half-Heusler ZrCoBi: calculated and measured properties

Lattice thermal conductivity at 300 K
- calculated, Boltzmann equation in r²SCAN: 17.2 W/(m K)
- calculated, DFT-r2SCAN: 17.55 W/(m K)
- calculated, PET-MAD-S 1.6 (machine-learned potential): 15.36 W/(m K)
- calculated, DFT-PBEsol: 17.66 W/(m K)
- calculated, PET-OMat-S (machine-learned potential): 15.96 W/(m K)
- expt.: 9 W/(m K) (thermal conductivity, polycrystal, 295 K, less the electrons' part)
- expt.: 16.2 W/(m K) (thermal conductivity, polycrystal, 98.1% dense, 295 K, less the electrons' part, laser flash)
- expt.: 8.9 W/(m K) (thermal conductivity, polycrystal, 295 K, less the electrons' part, laser flash)